DFT results

1. Ga₂Al₂PSb₃ (space group #6), biaxially strained by +2.25% in the (001) plane: PBE+D3 volume 28.2 Å³/atom
2. galena (PbS) (space group Fm-3m), -1.2% uniaxial strain along [001]: r2SCAN meta-GGA volume 26.2 Å³/atom; vs observed: unstrained PbS (Fm-3m): volume = 25.98 Å³/atom (200 K, diffraction)
3. ScGaAl₂N₄ (space group #156): MACE-MPA-0 (machine-learned potential) volume 11.8 Å³/atom
4. Rb2PbCdCl6 (space group P4/mmm), at 4.5 GPa: DFT (PBEsol) volume 28.1 Å³/atom
5. CaCdAsCl (space group #187): DFT (PBEsol) volume 27.9 Å³/atom
6. MgIn₂GeO₆ (space group #187): PET-OMat-S (machine-learned potential) volume 12.3 Å³/atom
7. RuCoPtRh (space group #99): SevenNet-0 (machine-learned potential) volume 14.3 Å³/atom
8. SmMnC₄ (space group #55): DFT (PBE) volume 9.5 Å³/atom
9. W₃MoSSe₇ (space group #156), biaxially strained by +1% in the (0001) plane: rev-vdW-DF2 volume 20.5 Å³/atom
10. BN (space group Fmm2): rev-vdW-DF2 volume 8.9 Å³/atom; vs observed: BN (F-43m): volume = 5.91 Å³/atom (diffraction)
11. CdZnAsI (space group #160): PBEsol+D3(BJ) volume 28.7 Å³/atom
12. K₂Si₂O₅ (space group #88): DFT (PBEsol) volume 16.4 Å³/atom; vs observed: K2Si2O5 (Cc): volume = 15.15 Å³/atom (150 K, diffraction)